DFT results

Within PBEsol+DMFT, the (1 0 0) orthorhombic TiMn₂Ga₃ surface [No. 65] (film 5.7 angstroms in thickness) is found to have a largest screened d-shell local moment in the paramagnetic phase of 3.181 μB and a largest unscreened (instantaneous) d-shell local moment of 3.409 μB. Within v2-sregTM, tetragonal V₄Al₅ [No. 139] is found to have a density of electronic states g(E) within roughly 0.2 eV on either side of the Fermi level of 0.622 states/eV per atom. Within DFT (LDA), the (1 0 0) orthorhombic Mg₂ScSn₃ surface [No. 65] (film 9.0 angstroms in thickness) is found to have an E_vac − E_F of 4.07 eV. hexagonal MgCu₂ [No. 194] was studied in DFT-r2SCAN, where its E_f equals -0.12 eV per atom. Measurements on MgCu2 (Fd-3m) find a formation enthalpy of -38.09 kJ/mol (calorimetry). Within HSE06+D3, an isolated sheet of rhombohedral platinum disulphide (PtS₂) [No. 166] (layer number N = 1) is found to have a computed band-gap energy of 2.75 eV. Experimentally, PtS2 (1T layered, P-3m1) has a band gap of 1.03 eV (few layers, film, 3.8 nm, 77 K, STS). Within BEEF-vdW, an Au_{Ru} center in trigonal Ta₂Ru [No. 164] (substitution level 1/12) is found to have a substitution energy of 1.86 eV. monoclinic WInO₄ [No. 12] was studied in DFT-HSE06, where its crystal density equals 8.421 g/cm³, its mean nearest-neighbour distance equals 1.973 Å, its length of lattice vector a equals 9.715 Å, its lattice parameter b equals 6.057 Å, its c-axis lattice parameter equals 4.865 Å and its cell angle beta (conventional cell) equals 92.36 degrees. Within DFT-PBEsol, trigonal LaYCu₂O₄ [No. 164] is found to have an effective mass of electrons of 0.85 m₀. Within r2SCAN+rVV10, a neutral Va_{Mo} center in trigonal ZrMoSeTe₃ [No. 156] (24 atoms/cell) is found to have a mean radial displacement of the defect's first coordination shell (positive outward) of 0.007 Å and a greatest distance moved by any host atom of 0.132 Å. orthorhombic AgInBi [No. 71] was studied in r2SCAN+D4, where its E_f equals 0.07 eV per atom. A neutral Si_{Au} center (4-fold site) in tetragonal GdAu₂Si₂ [No. 129] (30-atom supercell, elemental reference states) was studied in DFT-PBEsol, where its formation energy E_f equals 1.07 eV. tetragonal Cs₂GeF₂Br₄ [No. 139] was studied in DFT-HSE06, where its crystal density equals 3.782 g/cm³, its mean nearest-neighbour distance equals 2.541 Å, its length of lattice vector a equals 7.607 Å, its c-axis lattice parameter equals 10.56 Å and its average distance from Br to the nearest atom equals 2.483 Å. Within DFT-PBEsol, HfNiGe [Pnma] is found to have an E_f of -0.81 eV per atom. Within rev-vdW-DF2, Mg2InBi [Pmmn] (remark: doubtful: it includes the strain energy of another functional's geometry) is found to have an E_f of -0.09 eV per atom. cubic Ti₂CrIr [No. 225] was studied in MVS, where its density of electronic states g(E) within roughly 0.4 eV on either side of the Fermi level equals 0.613 states/eV per atom, its spin polarisation in the vicinity of the Fermi level equals -75.30 % and its largest atomic spin magnetic moment equals 1.920 μB. Within vdW-DF2, the (010) surface of CoCuInBi [Pmc21] (5.5 Å film) (remark: doubtful) is found to have a spin polarisation in the vicinity of the Fermi level of -34.66 %. cubic La₆Al₂O [No. 225] was studied in r2SCAN+SOC, where its density of electronic states g(E) within roughly 0.4 eV on either side of the Fermi level equals 0.972 states/eV per atom. Within OFR2, a neutral B interstitial in NbCrN [P4/nmm] (24-atom cell, from the pure elements) (remark: doubtful: it includes the strain energy of another functional's geometry) is found to have a formation energy E_f of 1.65 eV. Within DFT-HSE06, a Si_{P} center (site 2 of 2) in monoclinic P₂WO₈ [No. 12] (substitution level 1/8) (remark: doubtful) is found to have a computed widest band gap in the vicinity of the Fermi level of 2.260 eV. Within MACE-MPA-0 (machine-learned potential), Ba3P2O2Se6 [P-3m1] is found to have an E_f of -1.54 eV per atom. A Mo_{Zr} center (3-fold site) in hexagonal Zr₃GeN₂ [No. 194] (substitution level 1/18) was studied in r2SCAN+SOC, where its density of electronic states g(E) within roughly 0.4 eV on either side of the Fermi level equals 0.344 states/eV per atom. Within DFT-r2SCAN, a Hg_{Ga} center (site 3 of 4) in monoclinic Ga₄Al₃N₅P₂ [No. 8] (substitution level 1/8) is found to have a length of lattice vector a of 24.70 Å, a lattice parameter b of 3.290 Å, a c-axis lattice parameter of 4.783 Å, an average distance from the dopant site to its 4 nearest neighbors of 2.265 Å and a change in cell volume per atom of 2.678 %. Within vdW-DF-C09, the (0 0 1) tetragonal Ti₈In surface [No. 139] (film 7.8 angstroms in thickness) is found to have an E_vac − E_F of 3.29 eV. the (1 0 0) orthorhombic Si₂GeSn surface [No. 40] (12.1 Å layer with hydrogen surface passivation) was studied in DFT-r2SCAN, where its computed minimum vertical band gap equals 0.886 eV.